| formula | symmetry | case | lab value | theory | volume [Å³/atom] |
|---|---|---|---|---|---|
| NiSiGe | P4/nmm | superlattice with a 1 + 1 repeat | - | HSE06 | 14.1 |
| ZnHg₂TeSe₂ | Cmc2₁ | - | - | SG4 | 28.4 |
| Zn3Ir3Co2 | Pmmm | 1 + 1 superlattice | - | PBEsol | 12.8 |
| Pb2CdSnS4 | P2/m | - | - | SOGGA | 23.2 |
| Hg3ZnSeSTe2 | P3m1 | 3 + 3 superlattice | - | MACE-MPA-0+D3(BJ) (machine-learned potential) | 29.8 |
| TiNi4 | R-3m | - | - | r2SCAN | 11.5 |
| W₂IrPt | P2/m | superlattice with a 4 + 4 repeat | - | SevenNet-0 (machine-learned potential) | 15.4 |
| LaPdGa₂Si | Imm2 | - | - | r2SCAN | 19.0 |
| Cu₄Ge₂Se₃S₃ | Pmm2 | superlattice with a 2 + 2 repeat | - | r2SCAN | 19.9 |
| fluorite-type PtAl₂ | - | - | volume 17.20 Å³/atom (diffraction) | r2SCAN | 17.1 |
| MgSiN₂ | Cm | - | - | r2SCAN | 10.6 |
| Cu3Ru3Ir2 | P-6m2 | 1 + 1 superlattice | - | r2SCAN | 13.2 |
| La₂Y₂Mg₂AlGa | P4mm | superlattice with a 1 + 1 repeat | - | PBEsol | 26.1 |
| Cs₂MnCdBr₆ | P-3m1 | superlattice with a 1 + 1 repeat | - | PBEsol | 32.6 |
| LaZnSi | I41md | - | - | PET-MAD-S 1.6 (machine-learned potential) | 22.6 |
| Nb₂CoIrNi₈ | Pmn2₁ | superlattice with a 2 + 2 repeat | - | r2SCAN | 11.9 |
| Pd2Pt2NiCu3 | P4/mmm | 2 + 2 superlattice | - | LDA | 12.7 |
| Rh6IrPt | P4/mmm | 1 + 1 superlattice | - | r2SCAN | 14.0 |
| TaNbS₄ | R3m | superlattice with a 1 + 1 repeat | - | HSE06+D3(BJ) | 17.8 |
| Heusler MnCo₂Ge | - | - | - | PET-OMat-S (machine-learned potential) | 11.8 |
| RbKCu2C4 | P-4m2 | 1 + 1 superlattice | - | PET-OMat-S (machine-learned potential) | 24.0 |
| CuAgAl₂O₄ | R-3m | superlattice with a 1 + 1 repeat | - | PBEsol | 10.5 |
| CsKCAs₂ | Cm | superlattice with a 1 + 1 repeat | - | PET-OMAD-S (machine-learned potential) | 35.3 |
| Hf3Zr3FeSe2 | P-62m | 1 + 1 superlattice | - | rVV10 | 19.6 |
| ZrGe₂ | Cmcm | - | volume 17.78 Å³/atom (diffraction) | PBEsol | 17.7 |
| Fe₂Co₂Al₃Si | P4/mmm | superlattice with a 4 + 4 repeat | - | PBEsol | 11.1 |
| Ba₄CuAuAs₂ | P4/mmm | superlattice with a 1 + 1 repeat | - | r2SCAN | 31.4 |
| Zr₂MoWSe₈ | Pm | superlattice with a 2 + 2 repeat | - | r2SCAN+D3(BJ) | 22.4 |
| LaPdGe2Si | I4mm | - | - | PBEsol | 19.1 |
| 4Hb-TaS₂ | - | - | TaS2 (Fmm2): volume 35.06 Å³/atom (diffraction) | HSE06+D3(BJ) | 17.8 |
| NiAs-type AlP | P6₃/mmc | - | - | PBEsol | 15.9 |
| In₄P₂AsSb | I-4 | - | - | GFN1-xTB (tight binding) | 28.6 |